Computed values

1. Ni3Sn (P63/mmc), -0.8% biaxial strain in the (0001) plane: optB88-vdW DOS within ~0.2 eV of EF 0.603 states/eV per atom, elastic strain energy 1.595 meV per atom, ⟨σ∥⟩ (tension positive) -2.424 GPa
2. CuLa3O6 (P2/m): DFT (r2SCAN) directional harmonic mean hole mass ⟨1/mh*⟩⁻¹ 2.559 m_0
3. AuCo4Sc (F-43m): DFT (r2SCAN) ρ_calc 9.924 g/cc, average nearest-neighbor distance 2.546 Å, cell length a 6.838 Å, mean bond length between the Au site and its 16 nearest neighbours 2.868 Å
4. NiOSc2 (R3m): DFT (PBEsol) bulk modulus B0 131 GPa
5. Al6As5Sb (Cm), at the lattice parameters of Ga6SbAs5: hybrid DFT (HSE06) calculated VBM–CBM gap 0.58 eV
6. AuCuK2S2 (C2/m): DFT (PBEsol) wavenumber of the lowest-lying optical phonon at the Brillouin zone centre (negative if imaginary) 36.42 cm^-1, one-third of the trace of the high-frequency dielectric tensor 5.194, zero-frequency electronic refractive index (directional average) 2.279
7. C11b AlCr2, [100] axis strained uniaxially by +1%: DFT (LDA) wavenumber of the lowest-lying optical phonon at the Brillouin zone centre (negative if imaginary) 231.9 cm^-1
8. HfNbO4 (I-4m2), under an applied pressure of 16 GPa: PBEsol+DMFT largest screened d-shell local moment in the paramagnetic phase 0.379 μ_B, maximum equal-time d-shell moment 1.480 μ_B, quasiparticle mass enhancement 1/Z 1.375
9. BaO3Sb (R-3): HSE12s calculated minimum direct band gap 2.853 eV [experimental value: BaO3Sb (breathing-distorted cubic perovskite, Fm-3m): smallest direct gap 2.54 eV (powder, 300 K, diffuse reflectance spectroscopy)]
10. Y2ScGaN4 (Pmmm): DFT (r2SCAN) directional harmonic mean hole mass ⟨1/mh*⟩⁻¹ 0.365 m_0
11. CSi3 (R3m), under an applied pressure of 7.5 GPa: hybrid DFT (HSE06) (remark: doubtful: the result may owe much to the strain of another method's geometry) DOS within ~0.2 eV of EF 0.176 states/eV per atom, average electron speed at the Fermi level 8.917 10⁵ m/s
12. Ca2PdSn (P4/mmm): BLYP (remark: doubtful) DOS within ~0.2 eV of EF 0.340 states/eV per atom, average electron speed at the Fermi level 7.938 10⁵ m/s
13. Au2S3Si (Cc), at the lattice parameters of Au2GeS3: evGW@r²SCAN calculated minimum direct band gap 2.006 eV
14. Ag2ScSe6Sr2Y (Cm): DFT (PBEsol) calculated VBM–CBM gap 0.45 eV
15. AlCu2Rh (F-43m): RPA@r²SCAN E_form -0.38 eV/atom
16. Cu3Au-type GeMn3, [001] axis strained uniaxially by +1.2%: r²SCAN+SOC net magnetization 2.36 μB/atom [experimental value: unstrained GeMn3 (D0_22, I4/mmm): saturation moment per atom 0.23 μB (298 K, composition Mn3.4Ge)]
17. Ba3S6Ti2 (I4/mmm): optPBE-vdW E_form -1.97 eV/atom
18. TlRbBi2S4 (C2): PET-OMAD-S (machine-learned potential) wavenumber of the lowest-lying optical phonon at the Brillouin zone centre (negative if imaginary) 25.42 cm^-1
19. Ca2CdSr (P4mm): PET-OMat-S (machine-learned potential) bulk modulus B0 18 GPa
20. Sn2GeSi (C2): hybrid DFT (HSE06) atomic volume 27.6 Å3/atom
21. NbPdWZr (Immm), [010] axis strained uniaxially by -1%: DFT (r2SCAN) wavenumber of the lowest-lying optical phonon at the Brillouin zone centre (negative if imaginary) 58.48 cm^-1
22. CGaMo2 MAX phase, [1-100] axis strained uniaxially by +1%: hybrid DFT (HSE06) wavenumber of the lowest-lying optical phonon at the Brillouin zone centre (negative if imaginary) 82.51 cm^-1
23. SnSi2 (C2/m): DFT (PBEsol) atomic volume 24.2 Å3/atom
24. ordered Ta0.5Nb0.5P (Pmm2): DFT (PBEsol) Debye temperature from elastic constants 487.6 K